DFT results

## δ-S₃Y₂ [P2₁/m], absolute temperature 300 K
r2SCAN results
frequency ω at which the normalized cumulative κL reaches 50%: 46 cm-1
frequency ω at which the normalized cumulative κL reaches 90%: 120 cm-1

## monoclinic S₃SeSn₂ [Cm], absolute temperature 600 K
r²SCAN+rVV10 results
median group speed of heat-carrying modes in the direction of best heat conduction: 2.5 km/s
median lifetime of the phonons responsible for heat conduction along the easiest heat-flow direction: 7.8 ps

## AlB2-type MnB2 [P6/mmm]
r2SCAN results
vibrational free energy F_vib at T = 50 K: 92 meV per atom
vibrational free energy F_vib at T = 100 K: 91 meV per atom
vibrational free energy F_vib at T = 200 K: 86 meV per atom
vibrational free energy F_vib at T = 298 K: 75 meV per atom
vibrational free energy F_vib at T = 600 K: 12 meV per atom
vibrational free energy F_vib at T = 1000 K: -124 meV per atom

## tetragonal Ni₂O₄Zn [I4₁/a], absolute temperature 300 K
r²SCAN+U results
phononic part of the thermal conductivity: 21 W/(m·K)
monoisotopic lattice thermal conductivity: 22 W/(m·K)
lattice contribution to the thermal conductivity with 100 nm grains: 11 W/(m·K)
lattice contribution to the thermal diffusivity: 6.8 mm²/s
volumetric heat capacity at constant volume: 3.15 MJ/(m³ K)
heat-capacity-weighted mean anharmonic linewidth relative to frequency (%): 1.0

## triclinic Cl₂NbSe₂ [P1̄]
HSE06 + SOC results
intrinsic Seebeck coefficient at 900 K with DOS scattering: -314 uV/K

## orthorhombic BaCu₃InS₄ [Ama2], p-type conduction
r²SCAN + SOC results
remark: The undoped crystal's own electrons and holes change the coefficient by 10 μV/K or more up to 10¹⁸ per cm³ at 900 K, and the second set's often at heavier doping and lower temperature too. Those values hang on the gap, and on giving electrons and holes the same relaxation time. r2SCAN usually makes a gap too narrow. HSE06 gives these bands a gap of 2.03 eV
thermoelectric power (TEP) at 900 K with doping of 1e+18 per cubic centimetre: 687 uV/K
thermoelectric power (TEP) at 900 K with doping of 1e+19 per cubic centimetre: 528 uV/K
thermoelectric power (TEP) at 900 K with doping of 1e+20 per cubic centimetre: 331 uV/K
thermoelectric power (TEP) at 900 K with doping of 1e+21 per cubic centimetre: 137 uV/K

## monoclinic Ag₂F₆MgSr [P2₁/c], conduction-band electrons
r²SCAN + SOC results
thermoelectric power (TEP) at 900 K with doping of 1e+18 per cubic centimetre: -552 uV/K
thermoelectric power (TEP) at 900 K with doping of 1e+19 per cubic centimetre: -355 uV/K
thermoelectric power (TEP) at 900 K with doping of 1e+20 per cubic centimetre: -170 uV/K

## monoclinic FNa₃O₉Si₃Sn [C2/m]
r2SCAN results
root-mean-square displacement of Na along one axis at 298 K: 0.127 angstrom
root-mean-square displacement of Sn along one axis at 298 K: 0.068 angstrom
root-mean-square displacement of Si along one axis at 298 K: 0.076 angstrom
root-mean-square displacement of O along one axis at 298 K: 0.103 angstrom
root-mean-square displacement of F along one axis at 298 K: 0.125 angstrom

## rhombohedral Co₃Sc₂V [R3̄m]
r2SCAN results
a-axis plasma energy: 4.1 eV
ωp (E ∥ c): 4.8 eV

## ZnMo2O7 [P21]
r2SCAN results
remark: signs depend on the cell's orientation
Pockels tensor component r41: 0.84 pm/V
Pockels tensor component r63: 0.57 pm/V

## BaGa2O4 [Cmc21]
r2SCAN results
remark: without LO-TO splitting
top zone-centre optical mode: 805 cm-1

## cubic Ge₇Ir₃ [Im3̄m]
HSE06 + SOC results
thermoelectric power of the undoped crystal at 300 K: 35 uV/K
thermoelectric power of the undoped crystal at 600 K: 50 uV/K
thermoelectric power of the undoped crystal at 900 K: 43 uV/K

## Cr2(PO4)(P2O7) [C2/c], at 300 K
r²SCAN+U results
third-order anharmonic force in classically sampled thermal configurations as a percent of the harmonic force: 14
100 × τ_4ph⁻¹/τ_total⁻¹ for heat-carrying modes: 21
coherence contribution to lattice thermal conductivity in percent: 8

## trigonal Br₇Nb₃Se [P3m1]
r²SCAN+rVV10 results
root-mean-square displacement of Nb along one axis at 298 K: 0.090 angstrom
root-mean-square displacement of Se along one axis at 298 K: 0.096 angstrom
root-mean-square displacement of Br along one axis at 298 K: 0.108 angstrom

## monoclinic Ge₂MgNa₄Se₆ [C2]
r2SCAN results
remark: signs depend on the cell's orientation
Pockels tensor component r63: -0.07 pm/V
Pockels tensor component r12: -0.04 pm/V

## famatinite Cu3SbS4 [I-42m]
r2SCAN results
remark: without LO-TO splitting
top zone-centre optical mode: 315 cm-1
lab value: Cu3SbS4 (I-42m): highest zone-centre phonon = 344 cm⁻¹ (film, Raman)

## rhombohedral AlGeSe [R3̄m], absolute temperature 600 K
r²SCAN+rVV10 results
lattice thermal conductivity κL in the a direction: 15 W/(m·K)
κ_lat (b axis): 15 W/(m·K)
lattice part of the thermal conductivity along c: 1.2 W/(m·K)

## walstromite (BaCa₂O₉Si₃), absolute temperature 600 K
r2SCAN results
frequency ω at which the normalized cumulative κL reaches 50%: 52 cm-1
frequency ω at which the normalized cumulative κL reaches 90%: 261 cm-1

## orthorhombic P₃SiSn [Pnma]
r2SCAN results
mean on-site force constant Φii of Sn: 87 N/m
mean on-site force constant Φii of Si: 208 N/m
mean on-site force constant Φii of P: 161 N/m

## tetragonal In₈NiY₂ [P4/mmm]
r2SCAN results
a-axis resistivity at 300 K: 14 μΩ cm
c-axis resistivity at 300 K: 32 μΩ cm

## ZrTi3N4 [Cmmm]
r2SCAN results
maximum phonon energy: 76 meV

## tetragonal RuSn₂ [I4/mcm]
r2SCAN results
room-temperature resistivity: 19.0 μΩ cm

## monoclinic Ga₃InN₄ [Cm]
r2SCAN results
thermal expansion contribution to the band gap temperature coefficient at 300 K: -0.08 meV/K
lattice expansion contribution to the zero-point renormalization of the band gap: -38 meV
band gap shift at 300 K due to zero-point and thermal lattice expansion: -49 meV

## orthorhombic EuF₄Mg [Cmcm]
r²SCAN and HSE06 results
remark: has imaginary modes
high-frequency dielectric constant: 2.22
refractive index: 1.49
birefringence: 0.036
below-gap reflectance: 0.039
electronic part of the polarisability (αel): 5.56 Å³ per formula unit
highest polar LO phonon frequency: 652 cm-1